When ZrGeSi₂O₈ in P3m1 (on the lattice of TiGeSi2O8) is calculated with DFT-r2SCAN (remark: doubtful), the directional harmonic mean hole mass ⟨1/m_h*⟩⁻¹ is 2.099 m_e.
When a sheet of Sn2SSe (on the lattice of Ge2SSe) is calculated with DFT-PBEsol, the directional harmonic mean hole mass ⟨1/m_h*⟩⁻¹ is 0.173 m_e.
When C54 TiGe2 in Fddd is calculated with optB88-vdW, the DOS near E_F (about ±0.2 eV) is 0.359 states/eV per atom.
We ran DFT-PBEsol on TiSi₆C₇ in R3m (+0.75% biaxial strain in the (0001) plane) and found that its directional harmonic mean hole mass ⟨1/m_h*⟩⁻¹ is 0.809 m_e, its energy difference ΔE with respect to the unstrained lattice is 1.941 meV per atom and its average in-plane stress (tensile positive) is 3.897 GPa.
We ran DFT-HSE06 on SrHg₂As₂ in P3̄m1 and found that its calculated band gap is 0.0 eV.
We ran DFT-PBE on ordered Ta₀.₅Nb₀.₅N in P6̄m2 and found that its volume per atom is 11 Å³/atom.
We ran DFT-r2SCAN on CdMn3Te4 in P-3m1 (no spin) and found that its calculated band gap is 0.0 eV.
When A-type Pr₂O₃ is calculated with DFT-PBE, the DOS near E_F (about ±0.2 eV) is 1.852 states/eV per atom, the DOS spin polarization near E_F is 100 % and the maximum local spin moment is 1.847 μB.
When Zr₂Cr₂WRe in C2/m is calculated with PBE+rVV10L, the DOS near E_F (about ±0.2 eV) is 0.590 states/eV per atom.
We ran DFT-r2SCAN on AgCuIn₄ in I422 (+1% uniaxial strain along [001]) and found that its lattice constant a is 6.809 Å, its c-axis length is 5.435 Å, its density is 8.313 g/cc, its average nearest-neighbor distance is 2.840 Å, its shortest center-to-vertex distance in the Cu coordination polyhedron is 2.717 Å and its longest Cu bond length in the first coordination shell is 2.902 Å.
We ran MS2 on ordered W₀.₃₇₅Mo₀.₆₂₅N in P3m1 (at 6 GPa) and found that its DOS near E_F (about ±0.4 eV) is 0.349 states/eV per atom.
We ran DFT-r2SCAN on RhSn in P213 (+1% uniaxial strain along [110]) and found that its density is 10.68 g/cc, its average nearest-neighbor distance is 2.693 Å, its shortest center-to-vertex distance in the Rh coordination polyhedron is 2.689 Å, its longest Rh bond length in the first coordination shell is 3.203 Å and its average transverse strain is -0.321 %.
We ran PET-OMAD-S (machine-learned potential) on TaSi₃C₃Sn in Pmm2 (remark: without LO-TO splitting) and found that its maximum zone-center phonon frequency (no LO-TO splitting) is 1092 1/cm.
When ordered Na₀.₅Li₀.₅Si in Imm2 (at 3 GPa) is calculated with SCAN, the calculated band gap is 0.0 eV.
We ran DFT-PBEsol on In₂GaAs₃ in I4̄m2 and found that its lattice constant a is 4.204 Å, its c-axis length is 17.88 Å, its density is 5.507 g/cc, its average nearest-neighbor distance is 2.555 Å, its shortest center-to-vertex distance in the As coordination polyhedron is 2.493 Å and its longest As bond length in the first coordination shell is 2.624 Å.
We ran DFT-PBEsol on ordered Sn₀.₅Ge₀.₅ in I4̄m2 and found that its volume per atom is 29 Å³/atom.
When ordered WSe₀.₂₅S₁.₇₅ in Cm (-3% biaxial strain in the (100) plane, other dimensions held) is calculated with optB88-vdW, the calculated band gap is 1.0 eV.
When a nanosheet of ordered In₀.₅Ga₀.₅Se is calculated with HSE06@PBE (remark: doubtful), the electron affinity is 3.8 eV.
When ordered In₁.₅Al₀.₅O₃ in Cm is calculated with DFT-PBE, the CBM effective mass is 0.17 m_e.
When D03 Fe₃Al (at 12 GPa) is calculated with DFT-PBEsol, the net spin moment is 1.4 μB/atom. When Fe3Al (Fm-3m) at ambient pressure is measured, the saturation moment per atom is 1.3 μB.
We ran DFT-PBE on ScCu₂GaO₄ in P3̄m1 and found that its total (electronic + ionic) dielectric constant is 12.
When NbSi₄C₄Sn in Imm2 is calculated with DFT-PBE, the density is 4.613 g/cc, the average nearest-neighbor distance is 2.027 Å, the lattice constant a is 3.093 Å, the cell length b is 18.43 Å, the c-axis length is 4.699 Å and the mean distance between the niobium site and the 2 closest atoms is 2.706 Å.
When Ta₂Nb₂Si₃Ge in Pm (+0.75% biaxial strain in the (001) plane) is calculated with PBEsol+SOC, the calculated band gap is 0.0 eV.
We ran DFT (LDA) on ordered CdSe₀.₅Te₀.₅ in R3̄m and found that its DOS near E_F (about ±0.2 eV) is 0.335 states/eV per atom and its avg. Fermi velocity v_F is 4.892 10⁵ m/s.
When ordered ZnS₀.₇₅Se₀.₂₅ in P3m1 (+1% biaxial strain in the (11-20) plane) is calculated with DFT-PBEsol, the energy difference ΔE with respect to the unstrained lattice is 1.546 meV per atom and the average in-plane stress (tensile positive) is 1.349 GPa.
We ran PW91 on Sn₃ZnS₄ in P3m1 (remark: doubtful: it relaxed to a cell whose proportions differ from the given one's by over 8%) and found that its formation energy is -0.5 eV atom⁻¹.
We ran DFT-r2SCAN on Y2Re4SiGeC2 in Amm2 (remark: doubtful: the average over energy may be far from the value at the Fermi level itself, and can even change the other way) and found that its DOS near E_F (about ±0.2 eV) is 0.474 states/eV per atom.
We ran DFT-PBE on V₂Se₈I in I422 and found that its density is 4.780 g/cc, its average nearest-neighbor distance is 2.485 Å, its lattice constant a is 9.764 Å, its c-axis length is 12.54 Å and its mean distance between the vanadium site and the 8 closest atoms is 2.571 Å.
When ScTlS₂ in P6₃/mmc (+1.8% shear strain between [0001] and [1-100]) is calculated with DFT-PBEsol, the calculated direct gap E_g,dir is 1.519 eV.
We ran Stillinger-Weber (force field) on Cd₄Hg₂SeTe₅ in P3m1 (+1.2% biaxial strain in the (0001) plane) and found that its energy difference ΔE with respect to the unstrained lattice is 2.336 meV per atom and its average in-plane stress (tensile positive) is 0.941 GPa.
When fcc Ag is calculated with DFT-PBE, the density is 10.05 g/cc, the average nearest-neighbor distance is 2.932 Å, the lattice constant a is 4.147 Å and the mean distance between the silver site and the 12 closest atoms is 2.932 Å. Experiment gives Ag (Fm-3m) a density of 10.5 g/cm³ (cubic close-packed) and a = 4.086 Å (fcc).
When Pb2Si3C2Ge3 in R3m (on the lattice of Sn2Si3C2Ge3) is calculated with DFT (LDA), the DOS near E_F (about ±0.2 eV) is 0.195 states/eV per atom.